DFT results

potassium oxide (K$_{15}$O$_8$) (space group F$\bar{4}$3m, #216) | r2SCAN meta-GGA (remark: the magnetic order is undecided) | maximum local magnetic moment: 0.16 μ_B | μ_0M_s: 0.02 T | energy by which FM order is favored over the best competing order: 0.0 meV per magnetic atom
Ga2Al4CrV4SiO24 (space group P1) | r2SCAN meta-GGA | G: 55 GPa | E: 141 GPa
Ba3Ag(PF6)8 (space group Amm2) | HSE06+D3 | calculated band gap: 2.74 eV
Ni$_3$CuGa$_6$ intermetallic (space group P3m1, #156), (01$\bar{1}$3)-oriented surface, spin-restricted | r2SCAN meta-GGA | γ$_{surf}$: 1.34 J/m²
NiZn2 (space group P63/mmc) | r2SCAN meta-GGA | magnetic moment: 0.00 μB per atom
iron aluminum molybdenum oxide (FeAl$_8$Mo$_7$O$_{24}$) (space group Cm, #8) | r2SCAN+U | enthalpy of formation: -2.56 eV atom⁻¹
NiIrGa$_2$ intermetallic (space group Fm$\bar{3}$m, #225) | r2SCAN+rVV10 | cell volume per atom: 13.0 Å³/atom
thallium aluminum tungsten oxide (TlAlW$_2$O$_8$) (space group P$\bar{3}$m1, #164) | r2SCAN+rVV10 | G: 31 GPa | E: 78 GPa
SiTe$_2$ (space group I2$_1$3, #199) | r2SCAN+rVV10 | enthalpy of formation: -0.03 eV atom⁻¹
aluminum nitride (AlN) (space group P4$_2$/mnm, #136) | r2SCAN meta-GGA | cell volume per atom: 10.8 Å³/atom; vs measured: AlN (P63mc): volume 10.43 Å³/atom (diffraction)
Be$_2$BPN$_4$(100) surface (space group I$\bar{4}$, #82) | GGA-PBEsol | γ$_{surf}$: 3.74 J/m²
Ba$_2$PdGeSi$_2$(111) surface (space group Pmm2, #25) | RPA, on RPBE's structures | RPA adsorption energy of CO: -0.71 eV
magnesium cobalt oxide (Mg$_{16}$Co$_3$O$_{19}$) (space group R$\bar{3}$, #148) | HSE06 hybrid DFT | calculated band gap: 4.45 eV
titanium osmium silicide (Ti$_4$Os$_5$Si) (space group P4/mmm, #123) | GGA-PBEsol | magnetic moment: 0.00 μB per atom
Mo$_2$SeS$_3$ (space group Pnma, #62) | r2SCAN meta-GGA | enthalpy of formation: -0.92 eV atom⁻¹
barium aluminum oxide (Ba$_7$Al$_{12}$O$_{25}$) (space group R3m, #160) | HSE06 hybrid DFT | enthalpy of formation: -3.08 eV atom⁻¹